1. CsB3O5 in P212121, on the r2SCAN structure: B3LYP calculated band gap E_g 7.5 eV [expt.: optical gap = 7.42 eV (absorption edge)]
2. tetragonal scheelite bismuth vanadium tetraoxide, with r2SCAN cell and atomic positions: PBE0 calculated band gap E_g 4.0 eV
3. La3CuGeSe7 in No. 173, geometry optimized at the r²SCAN+rVV10 level: LAK calculated band gap E_g 1.8 eV [expt.: band gap = 2.0 eV (hexagonal, approximate value)]
4. antifluorite dipotassium telluride, geometry optimized at the r²SCAN+rVV10 level: QSGW calculated band gap E_g 4.8 eV
5. BaV6O11 in No. 194: r2SCAN0 calculated band gap E_g 2.9 eV
6. MgO in Fm-3m, on the r2SCAN structure: B3LYP calculated band gap E_g 7.1 eV [expt.: band gap = 7.5 eV (rocksalt, direct)]
7. Ca4GdO(BO3)3 (calcium gadolinium oxoborate) in No. 8: optB88-vdW calculated band gap E_g 3.3 eV
8. Mn3O4 in I41/amd: PBE+D3 (remark: D3 may have made this false) calculated band gap E_g 0.8 eV
9. vacancy-ordered double perovskite cesium hexabromotellurate(IV): LDA calculated band gap E_g 1.7 eV [expt.: optical gap = 2.68 eV (powder, UV-visible absorption)]
10. sulvanite Cu3NbSe4 in P-43m, on the r2SCAN structure: GLLB-SC calculated band gap E_g 2.3 eV [expt.: band gap = 2.14 eV (powder, optical absorption)]
11. barium hexaferrite (BaM), based on the r²SCAN + U crystal structure: B3LYP calculated band gap E_g 2.7 eV
12. NaIn(TeO3)2 in No. 61: vdW-DF2 calculated band gap E_g 2.9 eV